Calculated properties

When Hf7Ca2O16 (R-3, no. 148) is calculated with HSE06, the computed band gap is 5.98 eV.

We ran r2SCAN+U+rVV10 on Fe10ZnLi9Se12S8 (I-4, no. 82) and found that its shear modulus is 15 GPa and its Young's modulus is 39 GPa.

When a Zn3Hf(331) slab (Fm-3m, no. 225) is calculated with r2SCAN, the surface energy is 1.15 J/m2.

When Mn2Si3O8 (P-1, no. 2) is calculated with r2SCAN, the volume is 13.2 Å³/atom.

When CaAu2Al (Pnma) is calculated with r2SCAN, the bulk modulus is 78 GPa.

When zinc blende MnSe (F-43m, no. 216) is calculated with r2SCAN+rVV10, the density is 4.53 g/cm³ and the cohesive energy is 3.99 eV/atom. In experiments on MnSe (cubic, Fm-3m), the density is 5.35 g/cm³. In experiments on MnSe (α, Fm-3m), the cohesive energy is 697.5 kJ/mol, or 3.615 eV per atom (298 K, mass spectrometry).

When Ta3SiBi2 (P1, no. 1) is calculated with r2SCAN+rVV10, the density is 11.84 g/cm³, the energy above competing phases is 94 meV/atom, the cohesive energy is 6.05 eV/atom and the states at Fermi level is 0.47 per eV per atom.

We ran r2SCAN+rVV10 on SnMgSe (Cmcm, no. 63) and found that its computed band gap is 0.00 eV.

When HgNdCsTe3 (Cmcm, no. 63) is calculated with r2SCAN+rVV10, the shear modulus is 13 GPa and the Young's modulus is 33 GPa.

We ran r2SCAN on Na2BaSiO4 (Pnma) and found that its density is 4.06 g/cm³, its energy above competing phases is 43 meV/atom and its cohesive energy is 5.19 eV/atom.

When Si3B4 (P-1, no. 2) is calculated with r2SCAN, the formation energy is 0.01 eV/atom.

When an α-AlAsO4(01-12) slab is calculated with r2SCAN, the ionization potential is 8.16 eV.

We ran r2SCAN+rVV10 on a Zr3P6O17F8(001) slab (P21/m, no. 11) and found that its ionization potential is 8.15 eV.

When TiSe2 (R-3m) is calculated with r2SCAN+rVV10, the volume is 22.7 Å³/atom. In the lab, TiSe2 (P-3m1) shows a volume of 21.60 Å³/atom (diffraction).

We ran PBEsol+DMFT at 600 K with a fixed double counting, paramagnetic on AlNi9Lu2 (Cmmm, no. 65) and found that its paramagnet's gap by DMFT is 0.0 eV, its mass enhancement by DMFT is 1.50, its electronic heat capacity coefficient γ by DMFT, per formula unit is 38.6 mJ/(mol K²), its largest instantaneous local moment along one axis by DMFT is 1.04 μB and its paramagnet's largest lasting local moment along one axis by DMFT is 0.15 μB.

We ran a test of r2SCAN+U's magnetic order (no splitting calculated) on Ti4Ba3O9 (C2, no. 5) (remark: not an altermagnet) and found that its mean altermagnetic splitting in HSE06 is 0.000 eV.

We ran AFQMC on cohesion (with the RPA's size correction) on Ti2Sc2O7 (C2/m, no. 12) and found that its cohesive energy by AFQMC is 6.83 eV per atom and its share of the cohesive energy that comes from correlation is 36 %.

When HfO7N2 (Pbcn, no. 60) is calculated with r2SCAN+rVV10, the formation energy is -1.30 eV/atom.

When Ga3In2Cu3P2S6 (I-42m, no. 121) is calculated with r2SCAN+rVV10, the bulk modulus is 82 GPa.

When NbO4SeF (P21/c, no. 14) is calculated with r2SCAN+rVV10, the volume is 14.6 Å³/atom.

We ran r2SCAN on an AlGaFe3(0001) slab (R-3m, no. 166) and found that its surface energy is 1.57 J/m2.

When RuAu2O3 (C2/m, no. 12) is calculated with r2SCAN, the formation energy is -0.46 eV/atom.

When ZrMnP2S (I4/mmm) is calculated with r2SCAN+rVV10, the formation energy is -0.96 eV/atom.

We ran r2SCAN on AgMg2(PO4)2 (I4cm) and found that its largest atomic moment is 0.43 μB, its magnetisation is 0.00 T and its lead of parallel spins over the best other order is -74 meV per magnetic atom.